DFT results

Compound  Symmetry  Case  Theory  Remark  Result  expt.
CdSiN2  I-42d  -  HSE  -  enthalpy of formation -0.60 eV/atom  -
Zr4Sb3  I-43d  -  PBEsol, quasi-harmonic to first order  -  PBEsol coefficient of linear thermal expansion (CLTE) at 300 K, averaged over the three axes 9.4 10⁻⁶/K; linear thermal expansivity α averaged from 300 K to 1000 K using the PBEsol functional 9.8 10⁻⁶/K; mode-averaged Grüneisen parameter at 300 K calculated with the PBEsol functional 1.78; αV BT (300 K, PBEsol) 3.22 MPa/K  -
Pt5ZnAs  P4/mmm  -  r2SCAN, for the best-conducting or the mean polarisation  -  lowest plasmon energy (best-conducting or mean polarization) 21.39 eV  -
BaPbBr2F2  P4mm  -  HSE  -  calculated minimum vertical gap between the valence and conduction bands 4.39 eV  -
ScRh3Si7  R-3c  -  r²SCAN  -  integrated solar absorptance A_sol of an optically flat surface 50 %; localised surface plasmon Q factor (−ε1/ε2) for 350 nm light 0.00; R at 350 nm 49 %; luminous transmittance in daylight (10 nm film) 20 %; difference in reflectivity between polarization directions at a wavelength of 350 nm 5 points; ratio of the second-largest to the largest principal plasma energy 1  -
V2B2P  P-6m2  -  r²SCAN  -  average volume per atom 9.8 Å3/atom  -
KScO2  R-3m  -  r²SCAN  -  ion-clamped dielectric constant 3.60; lowest optical phonon frequency at Γ 128 cm^-1; maximum zone-center phonon frequency with LO-TO splitting 615 cm^-1; lowest polar phonon frequency 237 cm^-1; zero-frequency birefringence 1.47  -
Li2Si6O13  Cc  -  r2SCAN+rVV10  -  lowest optical phonon frequency at Γ 43 cm^-1; maximum zone-center phonon frequency with LO-TO splitting 1264 cm^-1  -
ordered LaIn0.5Al0.5H6  R-3  temperature: 300, bands: hse06, carriers: holes, doping: 19  perturbation theory (r2SCAN)  -  clamped-ion permittivity ε∞ used for AMSET transport calculations 6.3  -
L-SbOF  -  -  r2SCAN+rVV10  -  total magnetic moment per atom 0.00 μB/atom  -
rhombohedral PbZrO3  R3m  -  r²SCAN  -  enthalpy of formation -2.71 eV/atom  -
Ru2AlGe  Fm-3m  -  r²SCAN  -  calculated band gap 0.00 eV  -
Y2RuGe2  C2/m  wavelength: 633, thickness: 10  r²SCAN  -  lowest principal plasma energy 1.71 eV; ratio of the second-largest to the largest principal plasma energy 0.90; R at 633 nm 46 %; localised surface plasmon Q factor (−ε1/ε2) for 633 nm light 0.00; CIELAB L* 72; a* (+ red, − green) 3  -
NH3  P63/mmc  -  r2SCAN+rVV10  -  enthalpy of formation -0.26 eV/atom  -
NdPO4  P6222  -  Boltzmann equation in r2SCAN  -  wave-like tunneling fraction of the lattice thermal conductivity at 300 K from the Boltzmann transport equation with r2SCAN 5 %; average κL (r2SCAN, 300 K) 4.8 W/mK; κL,max/κL,min at 300 K (r2SCAN, BTE) 1.80; r2SCAN BTE phonon thermal conductivity κph in the direction of poorest heat conduction at 300 K 3.78 W/mK; r2SCAN average phonon linewidth-to-frequency ratio at 300 K 1.5 %  NdPO4 (P21/c): thermal conductivity 3.05 W/(m K) (polycrystal, 298 K, from thermal diffusivity)
CsGaI4  I222  -  r2SCAN+rVV10  -  average volume per atom 47.8 Å3/atom  -
LaOI  P4/nmm  -  r2SCAN+D4  without LO-TO splitting  highest Γ-point phonon frequency 463 cm^-1  -
Cs4AuSb  Cmcm  -  HSE  -  calculated band gap 0.55 eV  -
RbAgThF6  P-6  -  r²SCAN  -  total magnetic moment per atom 0.00 μB/atom  -
Ca3GaN3  Imm2  -  HSE  -  calculated band gap 1.88 eV  -
ordered Mg0.75Zn0.25  Cmcm  -  r²SCAN  -  integrated solar absorptance A_sol of an optically flat surface 15 %; localised surface plasmon Q factor (−ε1/ε2) for 300 nm light 4.71; R at 300 nm 87 %; luminous transmittance in daylight (10 nm film) 16 %  -
Rb2ScNpO6  Fm-3m  -  HSE  -  calculated band gap 2.84 eV  -
BaSrTa2O7  Immm  -  r2SCAN+rVV10  -  average volume per atom 14.3 Å3/atom  volume 14.35 Å³/atom (diffraction)
Na3N  P4/nmm  -  r2SCAN+rVV10  -  enthalpy of formation -0.04 eV/atom  -